DFT results

| Formula | Symmetry | System | experimental value | Method | Result |
|---|---|---|---|---|---|
| Al3GaP2N2 | I4/mmm | - | - | GAM | density of states within about 0.4 eV of the Fermi level 0.262 states/eV per atom |
| Y2RuNiZn | Imm2 | +2% biaxial strain in the (001) plane | - | DFT (PBEsol) | volume 18.9 Å³/atom |
| ScGaAl2N4 | R3m | +0.75% biaxial strain in the (0001) plane | - | SOGGA | energy relative to the unstrained cell 1.482 meV/atom; mean in-plane stress, positive in tension 2.869 GPa |
| V2MoS5Te | P3m1 | cell parameters taken from W2MoS5Te | - | r²SCAN+D3(BJ) | magnetic moment 0.21 μB/atom |
| cinnabar-phase cadmium telluride | - | uniaxial strain ε = -0.5% along [1-100] | unstrained CdTe (F-43m): volume 34.01 Å³/atom (diffraction) | DFT (PBEsol) | volume 30.3 Å³/atom |
| VRhZn | P4/nmm | - | - | DFT (PBEsol) | calculated band gap 0.00 eV |
| W2Re | Cmmm | - | - | RPA@r²SCAN | formation energy 0.07 eV/atom |
| BaMg2Cu2 | I4/mmm | on the lattice of CaMg2Cu2 | - | optB88-vdW | calculated band gap 0.00 eV |
| Si7C | P-4m2 | +0.5% biaxial strain in the (001) plane | - | MEAM (force field) | volume 17.7 Å³/atom |
| ordered Cd0.75Zn0.25O | Pm | shear strain of +5.4% between the [001] and [010] directions | - | SOGGA11 | lowest optical phonon at the zone centre (negative if imaginary) 43.29 cm⁻¹ |
| MgLaCuP2 | P3m1 | - | - | HSE06 hybrid DFT | electron effective mass 0.50 m_e |
| Pt3In2Cu | P-3m1 | - | - | r2SCAN meta-GGA | calculated band gap 0.00 eV |
| Ti2MoCN2 | I4/mmm | - | - | DFT (PBEsol) | density of states within about 0.2 eV of the Fermi level 0.430 states/eV per atom; shear modulus (Hill average) 186.3 GPa; Young's modulus (Hill average) 466.8 GPa; elastic constant C11 580.3 GPa; elastic constant C12 267.1 GPa; elastic constant C13 129.2 GPa |
| beta-magnesium silver antimonide | P4/nmm | - | - | PET-OMat-S (machine-learned potential) | formation energy -0.20 eV/atom |
| BSi2As | I-42d | +1.5% isotropic strain within the (001) plane | - | GW (G₀W₀@HSE06) | calculated band gap 0.75 eV |
| Mg3Zn2Sn | P4/mmm | - | - | HSE06 hybrid DFT | calculated band gap 0.00 eV |